MoTe2, isolated sheet, +1.2% biaxial strain in its plane
functional: DFT-LDA
frequency of the lowest Γ-point optical mode (negative values denote imaginary frequencies): 118.9 cm^-1

ordered CsCl0.8I0.2 (P4/mmm)
functional: DFT (PBE)
c33: 24.56 GPa
c44: 2.58 GPa

Al3Zn2 (C2/m), +1% biaxial strain in the (100) plane
functional: MACE-MPA-0 (machine-learned potential)
volume: 16.2 A^3/atom

C3Ge2Si3Sn2 (R3m)
functional: DFT-LDA
E_form: 0.46 eV per atom

Fe2Si2Zr (I4/mmm), -1.2% biaxial strain in the (001) plane
functional: MACE-MPA-0 (machine-learned potential)
strain energy per atom: 1.245 meV/atom
mean in-plane normal stress in the tension-positive convention: -1.194 GPa

ordered Sn0.5Ge0.5 (R-3m)
functional: MS2
density of states within about 0.2 eV of the Fermi energy: 0.153 states/eV per atom
average Fermi velocity: 4.934 10⁵ m/s

HfS8Ti2Zr (Pm)
functional: GFN1-xTB (tight binding)
remark: doubtful: it relaxed to a cell whose proportions differ from the given one's by over 8%
hole effective mass mh* harmonically averaged over directions: 0.942 m_0

CoAu3AgCd3 (P4mm)
functional: DFT (PBE)
a-axis lattice constant: 4.266 angstrom
lattice constant c: 7.987 angstrom
crystal density: 12.51 g/cm³
nearest-neighbor distance averaged over all atoms: 2.878 angstrom

WTi2VSi4 (Pmm2), -1.5% biaxial strain in the (001) plane
functional: DFT (PBE)
density of states within about 0.2 eV of the Fermi energy: 0.573 states/eV per atom
strain energy per atom: 6.134 meV/atom
mean in-plane normal stress in the tension-positive convention: -4.372 GPa

bridgmanite (MgO3Si), -0.75% uniaxial strain along [100]
functional: DFT (PBEsol)
theoretical band-gap energy: 5.87 eV
measured: unstrained MgO3Si (enstatite, Pbca): band gap = 8.8 eV (300 K, normal-incidence specular reflectance)

In5N6Sc (P31m)
functional: PET-OMat-S (machine-learned potential)
bulk modulus B0: 121 GPa

YGaN2 (P-4m2), -1.5% uniaxial strain along [001]
functional: DFT (PBE)
volume: 14.9 A^3/atom

AlGa2Sb3 (Cm), Imm2 order
functional: SCAN
remark: doubtful: it includes the strain energy of another functional's geometry
energy relative to the ordered Cc structure: 0.040 meV/atom

BiSbTe3 (Cc)
functional: SevenNet-l3i5 (machine-learned potential)
frequency of the lowest Γ-point optical mode (negative values denote imaginary frequencies): 27.27 cm^-1

Co2O7PSn (Cm)
functional: r2SCAN meta-GGA
highest spin magnetic moment among all atomic sites: 2.910 μ_B

Li2Cu2NCl (Immm), +0.5% biaxial strain in the (010) plane
functional: r2SCAN meta-GGA
theoretical Eg^dir: 2.021 eV

antiperovskite CGaMn3, no spin
functional: r2SCAN meta-GGA
remark: doubtful: it includes the strain energy of another functional's geometry
energy referenced to the solution from a ferromagnetic initial guess: 488.2 meV per Mn atom

AgCo2Pd2Si5 (P4mm)
functional: PET-OMat-S (machine-learned potential)
frequency of the lowest Γ-point optical mode (negative values denote imaginary frequencies): -52.33 cm^-1

A-type O3Y2 (P-3m1)
functional: PBE0@PBE
theoretical Eg^dir: 6.796 eV
measured: O3Y2 (Ia-3): band gap = 5.8 eV

Al2Mn2PbSi (P4mm), no spin
functional: DFT (PBEsol)
density of states within about 0.4 eV of the Fermi energy: 0.989 states/eV per atom

NiAs-type STi
functional: r2SCAN meta-GGA
density of states within about 0.2 eV of the Fermi energy: 0.524 states/eV per atom

CuTi2W2 (Cm), +2% uniaxial strain along [010], other dimensions held
functional: DFT (PBEsol)
density of states within about 0.2 eV of the Fermi energy: 1.029 states/eV per atom
strain energy per atom: 4.433 meV/atom
uniaxial normal stress (compression negative): 4.927 GPa

dhcp Pd (P63/mmc)
functional: SevenNet-l3i5 (machine-learned potential)
volume: 15.5 A^3/atom
measured: Pd (Fm-3m): volume = 14.71 Å³/atom (diffraction)

Hf2ZrTiSi4 (Pm), +2.25% shear strain between [010] and [001]
functional: DFT (PBEsol)
density of states within about 0.2 eV of the Fermi energy: 0.263 states/eV per atom
strain energy per atom: 4.018 meV/atom
tangential stress: 3.496 GPa